## LaIrSi₃ (lanthanum iridium silicide) (space group I4mm), +2% equibiaxial strain in (001), other strain components zero
PW91 results
D(E) averaged from about 0.2 eV below to about 0.2 eV above EF: 0.341 states/eV per atom
energy difference ΔE with respect to the unstrained lattice: 12.17 meV atom⁻¹
average in-plane stress (σxx + σyy)/2 (tensile > 0): 4.978 GPa

## rock-salt BaSe
LDA results
volume per atom: 34.2 A^3/atom
expt.: volume = 35.94 Å³/atom (diffraction)

## breithauptite (NiSb), uniaxial [0001] strain of +1.5%
SevenNet-l3i5 (machine-learned potential) results
remark: without LO-TO splitting
highest phonon wavenumber at q = 0 (without LO–TO splitting): 220 cm⁻¹

## fluorite-type NbH2 (space group Fm-3m), +2.4% uniaxial strain along [001]
GGA-PBEsol results
density ρ: 6.783 g/cm^3
mean nearest-neighbour distance: 1.962 angstrom
min. Nb–1NN distance: 1.962 angstrom
maximum first-shell bond length around niobium: 1.962 angstrom
avg. transverse strain εT: -0.791 %

## ordered GaP₀.₅Sb₀.₅ (space group P3m1)
PET-OMAD-S (machine-learned potential) results
heat of formation: -0.19 eV/atom

## Ti₂NbAl₅ intermetallic (space group P4/mmm)
GGA-PBEsol results
intrinsic resistivity at 300 K: 21.4 uOhm cm

## HfCu₂Al intermetallic (space group Fm3̄m), fixed TiCu₂Al cell
LDA results
C44: 109.9 GPa
ν_VRH: 0.352
polycrystalline longitudinal elastic wave velocity vl: 5.606 km/s
vt (polycrystal): 2.678 km/s
ΘD (elastic): 383.8 K

## KLaS₂ (potassium lanthanum sulfide) (space group R3̄m), +4.5% equibiaxial strain in (0001), other strain components zero
HSE06@PBE results
theoretical lowest direct band-gap energy E_dir: 4.019 eV

## half-Heusler AsLiZn, at 4 gigapascals
GW (G0W0@PBE) results
theoretical lowest direct band-gap energy E_dir: 1.784 eV
expt.: AsLiZn (F-43m) at ambient pressure: band gap = 1.51 eV (300 K, optical absorption edge)

## YLi2B2C (space group I4/mmm)
r²SCAN results
ρ0λ along c: 32.40 10⁻¹⁶ Ω m²

## B2 MgY (space group Pm-3m)
r²SCAN results
volume per atom: 27.8 A^3/atom
expt.: volume = 27.37 Å³/atom (diffraction)

## LiInO₂ (lithium indium oxide) (space group I4₁/amd), +2% equibiaxial strain in (001)
GLLB-SC results
theoretical electronic band gap: 3.98 eV
expt.: unstrained LiInO2 (tetragonal, I41/amd): band gap = 4.0 eV (powder, UV-vis diffuse reflectance)

## ordered Na₀.₇₅Li₀.₂₅Cl (space group Pm3̄m)
PET-OMAD-S (machine-learned potential) results
heat of formation: -1.82 eV/atom

## Ag
GGA-PBE results
volume per atom: 17.8 A^3/atom
expt.: volume = 16.87 Å³/atom (diffraction)

## BP (space group P6₃/mmc)
PET-OMAD-S (machine-learned potential) results
volume per atom: 10.1 A^3/atom
expt.: BP (F-43m): volume = 11.68 Å³/atom (diffraction)

## vacancy-ordered double perovskite Rb2SnCl6 (space group Fm-3m), at 2 GPa
GGA-PBEsol results
remark: without LO-TO splitting
highest phonon wavenumber at q = 0 (without LO–TO splitting): 319 cm⁻¹
expt.: Rb2SnCl6 (Fm-3m) at ambient pressure: highest zone-centre phonon = 318.2 cm⁻¹ (single crystal, 295 K, Raman)

## rock-salt MgSe (space group Fm3̄m), at 6 gigapascals
GGA-PBE results
theoretical lowest direct band-gap energy E_dir: 3.168 eV
expt.: MgSe (zinc blende, F-43m) at ambient pressure: band gap = 4.05 eV (300 K)

## HfTaSi (space group Ima2)
r²SCAN results
volume per atom: 17.1 A^3/atom

## TiN (titanium nitride)
GGA-PBEsol results
D(E) averaged from about 0.4 eV below to about 0.4 eV above EF: 0.401 states/eV per atom
Drude ħω_p (rms average over x, y and z): 7.927 eV
orientationally averaged ρλ figure of merit: 5.931 10⁻¹⁶ Ω m²
expt.: plasma energy = 7 eV

## Cu₂MoRu intermetallic (space group P4/mmm), fixed Ti₂MoRu cell
GGA-PBEsol results
resistivity–mean free path product in the basal plane: 6.102 10⁻¹⁶ Ω m²
ρ0λ along c: 11.17 10⁻¹⁶ Ω m²

## C₃Si₂Ti (space group I4̄m2)
PET-OMat-S (machine-learned potential) results
bulk elastic modulus: 184 GPa

## TaIrNiAl intermetallic (space group P4mm)
GGA-PBEsol results
theoretical electronic band gap: 0.00 eV

## TaWVRu intermetallic (space group F4̄3m)
GGA-PBE results
D(E) averaged from about 0.2 eV below to about 0.2 eV above EF: 0.588 states/eV per atom
Fermi velocity averaged over the Fermi surface: 3.051 10⁵ m/s

## Si, at 3 gigapascals
PET-MAD-S 1.6 (machine-learned potential) results
isotropic average of the lattice thermal conductivity tensor at 300 K: 167.0 W/m-K
mean phonon thermal conductivity κph at 300 K, excluding phonon-isotope scattering: 176.9 W/m-K
expt.: Si (diamond, Fd-3m) at ambient pressure: thermal conductivity = 1.5 W/(cm K)

## ordered Ta₀.₅Nb₀.₅Mo (space group Fm3̄m)
GGA-PBE results
D(E) averaged from about 0.2 eV below to about 0.2 eV above EF: 0.616 states/eV per atom
Fermi velocity averaged over the Fermi surface: 7.662 10⁵ m/s

## Cu₂Al₃ intermetallic (space group P3̄m1), +2% equibiaxial strain in (0001)
GGA-PBEsol results
ρ0λ along c: 15.04 10⁻¹⁶ Ω m²
energy difference ΔE with respect to the unstrained lattice: 9.183 meV atom⁻¹
average in-plane stress (σxx + σyy)/2 (tensile > 0): 4.679 GPa

## As₂Ga₂InP (space group I4̄m2)
GGA-PBEsol results
heat of formation: -0.27 eV/atom

## ordered AlAs₀.₇₅Sb₀.₂₅ (space group I4̄2m)
GGA-PBEsol results
density ρ: 3.865 g/cm^3
mean nearest-neighbour distance: 2.487 angstrom
unit-cell edge length a: 5.805 angstrom
cell length c: 11.59 angstrom
average distance from the Al site to its 4 nearest neighbors: 2.514 angstrom

## NiAs-type SnCu (space group P63/mmc), -2% uniaxial strain along [0001]
PW91 results
volume per atom: 19.3 A^3/atom
expt.: unstrained SnCu (P63/mmc): volume = 19.33 Å³/atom (diffraction)

## gamma-AlTi, 1/1 SL
GGA-PBEsol results
intrinsic resistivity at 300 K: 19.7 uOhm cm
expt.: AlTi (phase not stated): resistivity = 48.5 μΩ cm (fused sample)

## CdTe (cadmium telluride)
GGA-PBEsol results
remark: without LO-TO splitting
highest phonon wavenumber at q = 0 (without LO–TO splitting): 142 cm⁻¹
expt.: highest zone-centre phonon = 141 cm⁻¹ (Raman scattering)

## BaO₆Sb₂ (space group P3̄1m)
r²SCAN results
electron effective mass: 0.43 mₑ